DFT results

Crystal	Symmetry	System	Method	Remark	Highest optical phonon frequency at Γ [1/cm]	experimental value
GaN	-	+1.5% biaxial strain in the (11-20) plane	PET-MAD-S 1.6 (machine-learned potential)	without LO-TO splitting	656	unstrained GaN (P63mc): highest zone-centre phonon 692 cm⁻¹ (300 K, inelastic x-ray scattering)
KBr	Pm-3m	-	r²SCAN	without LO-TO splitting	93	KBr (Fm-3m): highest zone-centre phonon 115 cm⁻¹ (film, far-infrared transmission)
CdHg<sub>2</sub>Zn<sub>2</sub>Te<sub>5</sub>	Imm2	+1.5% uniaxial strain along [100]	PET-OMAD-S+D3(BJ) (machine-learned potential)	without LO-TO splitting	189	-
TiGeO<sub>4</sub>	F-43m	at 4.5 GPa	MACE-MPA-0+D3(BJ) (machine-learned potential)	without LO-TO splitting	1018	-
NaIO2F2	Cmcm	+2.4% biaxial strain in the (010) plane, other dimensions held	PBEsol	without LO-TO splitting	831	-
PbFCl-type BaFI	-	-2.25% uniaxial strain along [110]	PBE	without LO-TO splitting	249	-
2H-WSe<sub>2</sub>	P6<sub>3</sub>/mmc	+0.8% uniaxial strain along [1-100]	PBE+D3(BJ)	without LO-TO splitting	306	unstrained WSe2 (P63/mmc): highest zone-centre phonon 310 cm⁻¹ (resonant Raman scattering)
AuZn<sub>2</sub>	I4/mmm	+2.25% uniaxial strain along [110], other dimensions held	PBEsol	without LO-TO splitting	172	-